Simulation summary

Measurements on Ga2TeSe2 (I41md) find a volume of 28.26 Å³/atom (diffraction). r2SCAN+rVV10 predicts that Ga2TeSe2 (space group Cc) has a mean atomic volume of 26.5 Å^3/atom.
DFT (r2SCAN) gives SrRu2SiBi2 (space group P1) a mean atomic volume of 24.1 Å^3/atom.